When In3AgP2Se2 [No. 115] is calculated with r2SCAN, the unit-cell parameter a is 4.195 Å and the unit cell dimension c is 12.23 Å.
When Ta5W4Ru intermetallic [No. 123] is calculated with r2SCAN, the unit-cell parameter a is 3.206 Å, the unit cell dimension c is 16.14 Å, the ρ is 17.43 g/cm³, the mean NN distance is 2.778 Å and the shortest interatomic distance is 2.768 Å.
When zinc on the magnesium site (10-fold site) in BaMg9Al3 intermetallic [No. 12] (substituted fraction x = 1/36) is calculated with r2SCAN, the unit-cell parameter a is 5.786 Å, the b is 14.35 Å, the unit cell dimension c is 7.722 Å, the average distance from the impurity site to the 10 nearest atoms is 2.957 Å and the change in average atomic volume is -1.097 %.
When lead cadmium telluride (Pb4CdTe5) [No. 12] is calculated with PBEsol, the unit-cell parameter a is 7.796 Å, the b is 4.497 Å and the unit cell dimension c is 18.48 Å.
When arsenic on the sulfur site (site 1 of 4) in Mo4S4Se3Te [No. 1] (substituted fraction x = 1/8) is calculated with r2SCAN+D3(BJ), the unit-cell parameter a is 3.285 Å, the b is 5.684 Å, the unit cell dimension c is 13.10 Å, the average distance from the impurity site to the 3 nearest atoms is 2.520 Å and the change in average atomic volume is -1.143 %.
When oxygen on the sulfur site in Ga2S2Te [No. 109] (substituted fraction x = 1/16) is calculated with HSE06, the unit-cell parameter a is 7.128 Å, the unit cell dimension c is 10.15 Å, the average distance from the impurity site to the 3 nearest atoms is 1.926 Å and the change in average atomic volume is -2.241 %.
When niobium on the platinum site in platinum sulfide (PtS) [No. 131] (substituted fraction x = 1/16) is calculated with r2SCAN, the unit-cell parameter a is 3.505 Å, the unit cell dimension c is 6.134 Å, the average distance from the impurity site to the 4 nearest atoms is 2.480 Å and the change in average atomic volume is 0.900 %.
When calcium mercury bromide (Ca2HgBr6) [No. 12] is calculated with r2SCAN+D3(BJ), the unit-cell parameter a is 14.47 Å, the b is 4.167 Å, the unit cell dimension c is 9.586 Å, the ρ is 4.465 g/cm³, the mean NN distance is 2.861 Å and the lattice parameter β (conventional cell) is 102.0 °.
We ran r2SCAN on iron on the zirconium site (site 1 of 4) in zirconium telluride (Zr5Te6) [No. 164] (substituted fraction x = 1/15) and found that its unit-cell parameter a is 11.98 Å, its unit cell dimension c is 7.008 Å, its average distance from the impurity site to the 6 nearest atoms is 2.849 Å and its change in average atomic volume is 0.966 %.
When Cl substituting for I (site 1 of 2) in a sheet of ZrI2 (1 in 24) is calculated with HSE06, the unit-cell parameter a is 3.717 Å, the b is 6.860 Å, the geometric thickness (center to center of the outermost atoms) is 4.455 Å, the average distance from the impurity site to the 3 nearest atoms is 2.615 Å and the relative change in area per atom is -0.750 %.
When Pb3Mg2S3Se2 [No. 166] is calculated with HSE06, the unit-cell parameter a is 4.049 Å, the unit cell dimension c is 50.60 Å, the ρ is 6.410 g/cm³, the mean NN distance is 2.817 Å and the shortest interatomic distance is 2.709 Å.
When La3Ir2 intermetallic [No. 148] is calculated with r2SCAN, the unit-cell parameter a is 8.913 Å and the unit cell dimension c is 17.51 Å.
When Se substituting for Cl (next to 1 V) in K2VCl3F [Immm] (1 in 15) is calculated with HSE06 (remark: not the ground state), the unit-cell parameter a is 4.124 Å, the b is 5.009 Å, the unit cell dimension c is 16.24 Å, the mean separation between the doped site and its nearest neighbour (NN) is 2.371 Å and the change in average atomic volume is 0.177 %.
When nitrogen on the oxygen site (3-fold site) in hafnium titanium oxide (Hf3TiO8) [No. 215] (substituted fraction x = 1/16) is calculated with r2SCAN, the unit-cell parameter a is 5.048 Å, the average distance from the impurity site to the 3 nearest atoms is 2.114 Å and the change in average atomic volume is 1.150 %.
We ran r2SCAN on Nb substituting for Ti in Ti2RhPtGa2 [P-6m2] (25% Nb) and found that its unit-cell parameter a is 4.406 Å, its unit cell dimension c is 5.353 Å, its average distance from the impurity site to the 14 nearest atoms is 2.852 Å and its change in average atomic volume is 0.924 %.
We ran PBEsol on yttrium scandium aluminum nitride (Y3Sc2Al2N7) [No. 12] and found that its unit-cell parameter a is 5.575 Å, its b is 3.219 Å and its unit cell dimension c is 18.31 Å.
We ran r2SCAN+rVV10 on Bi3Te2S [P-3m1] and found that its unit-cell parameter a is 4.324 Å and its unit cell dimension c is 23.85 Å. Measurements on it find a = 4.316, c = 23.43 Å (X-ray diffraction).
We ran r2SCAN on Au3AgSn3 [R-3] and found that its unit-cell parameter a is 8.112 Å and its unit cell dimension c is 17.41 Å.
We ran PBEsol on Sc6RuCo intermetallic [No. 139] and found that its unit-cell parameter a is 4.448 Å and its unit cell dimension c is 16.00 Å.
When aluminum on the zinc site in ZnBa2NAs [No. 11] (substituted fraction x = 1/8) is calculated with r2SCAN, the unit-cell parameter a is 7.168 Å, the b is 4.178 Å, the unit cell dimension c is 9.238 Å, the mean separation between the doped site and its nearest neighbour (NN) is 1.797 Å and the change in average atomic volume is 0.244 %.
We ran r2SCAN on lead on the cadmium site in cubic perovskite CdCsCl3 (substituted fraction x = 1/8) and found that its unit-cell parameter a is 5.311 Å, its average distance from the impurity site to the 6 nearest atoms is 2.787 Å and its change in average atomic volume is 3.080 %.
We ran r2SCAN+rVV10 on MoTe2 [P-6m2] and found that its unit-cell parameter a is 3.547 Å, its unit cell dimension c is 28.72 Å, its ρ is 7.455 g/cm³, its mean NN distance is 2.721 Å and its average interlayer distance d is 7.180 Å. In the lab, MoTe2 (hexagonal, P63/mmc) shows a density of 7.7 g/cm³ (298 K).
When La2AgGa2 intermetallic [No. 12] is calculated with r2SCAN, the unit-cell parameter a is 10.98 Å, the b is 4.675 Å and the unit cell dimension c is 11.35 Å.
When ScHf2Al9 intermetallic [No. 123] is calculated with r2SCAN, the unit-cell parameter a is 4.073 Å and the unit cell dimension c is 12.17 Å.